Calculated properties

Calculations on VCrSe4 (Imma, no. 74) (at 0.5 GPa) with MACE-MPA-0 (machine-learned potential) yield an atomic volume of 21.0 Å³ per atom.

Calculations on theta-Al2O3 (C2/m) with rigid-ion Morse (force field) yield an atomic volume of 8.9 Å³ per atom. Measurements on it find a volume of 9.37 Å³/atom (diffraction).

With DFT-PBEsol, we obtain for W2VNb (C2/m, no. 12) an atomic volume of 15.5 Å³ per atom.

With PET-OMat-S (machine-learned potential), we obtain for WHfO4 (I-4m2, no. 119) (remark: doubtful: it relaxed to a cell whose proportions differ from the given one's by over 8%) an atomic volume of 14.0 Å³ per atom.

Calculations on Co5NbTa2Ti2 (P4/mmm, no. 123) (+1.5% biaxial strain in the (110) plane) with PET-OMAD-S (machine-learned potential) yield an atomic volume of 13.3 Å³ per atom.

With DFT-PBEsol, we obtain for scandium orthoaluminate (R32, no. 155) (at 4 GPa) an atomic volume of 9.9 Å³ per atom. In experiments on ScAlO3 (Pnma) at ambient pressure, the volume is 9.30 Å³/atom (283 K, diffraction).

Calculations on γ-HMnO2 (at 4 GPa) with DFT (r2SCAN) yield an atomic volume of 8.1 Å³ per atom. When HMnO2 (P21/c) at ambient pressure is measured, the volume is 8.45 Å³/atom (diffraction).

Calculations on FeMn2K3F9 (P6_3/mmc, no. 194) with PBE+U yield an atomic volume of 15.8 Å³ per atom.

Calculations on AlFeY2O6 (P4/mmm, no. 123) (at 12 GPa) with DFT-PBE yield an atomic volume of 9.9 Å³ per atom.

With r²SCAN+D3(BJ), we obtain for IrTe2 (P-3m1) (+1.5% biaxial strain in the (11-20) plane) an atomic volume of 24.7 Å³ per atom. In the lab, unstrained IrTe2 (C2) shows a volume of 23.77 Å³/atom (100 K, diffraction).

Calculations on gallium monophosphide (P6_3/mmc, no. 194) (at 1.5 GPa) with rev-vdW-DF2 yield an atomic volume of 22.9 Å³ per atom. As measured, GaP (F-43m) at ambient pressure has a volume of 20.24 Å³/atom (diffraction).

With DFT-PBEsol, we obtain for BiAgKCsBr6 (F-43m, no. 216) (+0.75% biaxial strain in the (110) plane) an atomic volume of 34.9 Å³ per atom.